formula & symmetry & system & functional & remark & result & experimental value \\
\hline
Ge1 La4 P1 & #123 & - & r2SCAN & - & product of resistivity and electron mean free path along the c direction 21.35 10⁻¹⁶ Ω m² & - \\
Bi1 Sn1 Te3 & #148 & - & r2SCAN+D3(BJ) & - & theoretical density 6.588 g/cc; mean nearest-neighbour distance 2.843 Å; lattice parameter a 7.503 Å; cell length c 22.04 Å; mean bond length between the Sn site and its 4 nearest neighbours 2.762 Å & - \\
Ge1 Si5 & #44 & - & r2SCAN & - & lowest optical phonon frequency at Γ (imaginary shown as negative) 125.2 cm⁻¹; direction-averaged lattice contribution to the thermal conductivity at 300 K 64.33 W/(m·K); Tr(κ_L)/3 at 300 K with zero isotopic mass variance 71.32 W/(m·K) & - \\
monoclinic Ba2BiTaO6 & - & +3% biaxial strain in the (100) plane & optB88-vdW & - & theoretical E_g 2.5 eV & Ba2BiTaO6 (R-3): band gap = 3.2 eV (film, 40 nm, optical absorption) \\
O4 Pd1 Sr2 & #65 & - & LDA & - & average volume per atom 16 Å³ per atom & - \\
FeMn2Pt2Ni4 & Immm & - & PBEsol & not the ground state & bulk modulus 182 GPa & - \\
As3 Ga3 In1 Sb1 & #6 & - & LDA & doubtful: it includes the strain energy of another functional's geometry & formation energy from the elements -0.2 eV per atom & - \\
Br1 I3 Mg2 & #6 & -3% uniaxial strain along [010] & r2SCAN+D3(BJ) & - & theoretical E_g 4.0 eV & - \\
As1 Co2 S2 Sb1 & #4 & - & SCAN0 & - & formation energy referenced to the Pca21 phases of CoAsS and CoSbS 23.79 meV per atom & - \\
Hf3 Pt2 S1 Se9 & #156 & +1% uniaxial strain along [1-100], other dimensions held & r2SCAN+rVV10 & - & E(ε) − E(0) 1.037 meV per atom; σ (uniaxial, tension positive) 1.397 GPa & - \\
In1 La2 Sb1 Te6 & #8 & - & MACE-MPA-0+D3(BJ) (machine-learned potential) & - & formation energy from the elements -0.8 eV per atom & - \\
Al2 As2 In3 P3 & #44 & +2% biaxial strain in the (001) plane & HSE06 & - & maximum first-shell P–neighbour separation r_max 2.567 Å; out-of-plane strain normal to (001) -2.140 % & - \\
Al5InAs6 & P-31m & -3% uniaxial strain along [1-100] & PBEsol & - & density of electronic states g(E) within roughly 0.4 eV on either side of the Fermi level 0.296 states/eV per atom; E(ε) − E(0) 3.564 meV per atom; σ (uniaxial, tension positive) -2.044 GPa & - \\
C1 Ge3 & #160 & -1.5% uniaxial strain along [11-20] & r2SCAN & - & direction-averaged Drude plasma frequency 2.016 eV; orientationally averaged ρλ figure of merit 63.60 10⁻¹⁶ Ω m²; E(ε) − E(0) 1.795 meV per atom; σ (uniaxial, tension positive) -2.198 GPa & - \\
Au3 Pt1 & #12 & +2.4% biaxial strain in the (001) plane & r2SCAN & without LO-TO splitting & ω_max(Γ) 153 cm⁻¹ & - \\
LiZn2ScSe4 & I-42m & at 1.5 GPa & PBEsol0 & - & lowest optical phonon frequency at Γ (imaginary shown as negative) 64.73 cm⁻¹ & - \\